We ran SevenNet-0 (machine-learned potential) on the cobalt platinum nickel silicide CoPt₂NiSi₂ (R3m) (remark: doubtful: it relaxed to a cell whose proportions differ from the given one's by over 8%) and found that its cell volume per atom is 14 Å³ per atom.
We ran LDA on Cr3Si-type Ti₃Pt and found that its cell volume per atom is 15 Å³ per atom. As measured, Ti3Pt (Pm-3n) has a volume of 15.91 Å³/atom (diffraction).